Calculated properties

Formula; Space group; Case; Theory; Remark; Cell volume per atom [Å³/atom]; lab value
Zr2Co3Ni; R-3m, no. 166; -0.75% biaxial strain in the (10-10) plane; PBEsol; -; 13.1; -
SnTiSe4; P-42c, no. 112; at 3 GPa; PET-OMat-S (machine-learned potential); -; 27.1; -
chalcopyrite CuAlS2; I-42d; -; HSE06; -; 18.6; volume = 18.38 Å³/atom (diffraction)
NbCo3Zn2; P4/mmm, no. 123; -; PBEsol; -; 12.2; -
Zr5Al2C3; R-3m; -; vdW-DF-C09; -; 16.3; -
CaZnBiSb; I4/mmm, no. 139; -; r2SCAN; -; 26.9; -
Sr4Au3Sb; I4/mmm, no. 139; +2% biaxial strain in the (001) plane; HSE12s+SOC; -; 30.4; -
HfNbCPb; P-3m1; -; PBEsol; -; 16.8; -
PtV2Te6; C2/m; -; rev-vdW-DF2; -; 24.7; -
NbAu3; Pmmn, no. 59; -; optB88-vdW; -; 17.8; -
In2Se; Pnnm, no. 58; at 4 GPa; r2SCAN; -; 25.8; -
LiTaO3; P4/mbm, no. 127; -; AM05; -; 11.3; LiTaO3 (R3c): volume = 10.57 Å³/atom (293 K, diffraction)
Fe13Ge3; Pm-3m, no. 221; +1.5% biaxial strain in the (001) plane; r2SCAN; doubtful; 12.0; -
tetragonal MoB; -; +1% uniaxial strain along [001]; PET-OMat-S (machine-learned potential); -; 10.4; unstrained MoB (I41/amd): volume = 10.23 Å³/atom (diffraction)
NiAg8In5; Amm2; at 5 GPa; PET-OMAD-S (machine-learned potential); -; 17.1; -
hexagonal Mn3Sn; P6_3/mmc, no. 194; at 2 GPa; r2SCAN; -; 16.0; Mn3Sn (P63/mmc) at ambient pressure: volume = 15.77 Å³/atom (diffraction)
C4H8N2O2Se; P-1; +0.5% biaxial strain in the (010) plane; r2SCAN+D3(BJ)-ATM; -; 9.8; -
ordered AlAs0.125P0.375Sb0.5; C2, no. 5; -; r2SCAN; -; 24.9; -
Al3As2Sb; P31m, no. 157; -; PET-OMat-S+D3(BJ) (machine-learned potential); -; 24.8; -
MgSc2SiN4; I-42m, no. 121; -; SevenNet-0 (machine-learned potential); -; 12.9; -
BaZn2Si; Pmmn; -; HSEsol; -; 21.8; -
Rb2CdSi; Cmcm, no. 63; -; PBEsol; -; 35.5; -
ordered MgAs0.5P3.5; P1, no. 1; -2% uniaxial strain along [001]; PET-OMAD-S (machine-learned potential); -; 19.5; -
ordered Sn2.5Ge1.5C; R3m, no. 160; -; PBEsol; -; 23.2; -
Ti2NbSnS8; P2/m, no. 10; -; rVV10; -; 20.9; -
Ba4Ta2O9; P63/m; -1.2% uniaxial strain along [1-100]; PBEsol; -; 17.5; unstrained Ba4Ta2O9 (P63/m): volume = 17.83 Å³/atom (diffraction)
Pt2Pb5; R-3m, no. 166; -; r2SCAN; -; 27.0; -
Cd3WN4; I-42m, no. 121; -; OFR2; -; 15.2; -
VTiTaO6; P4_2nm, no. 102; -; r2SCAN; -; 10.9; -
Zn2ScPN4; I-4, no. 82; -; HSE06; -; 11.4; -
chalcopyrite CdGeAs2; I-42d; at 0.5 GPa; LAK; -; 26.6; -
ordered Ni2Si0.5Ge0.5; Pmn2_1, no. 31; -; SevenNet-0 (machine-learned potential); -; 11.4; -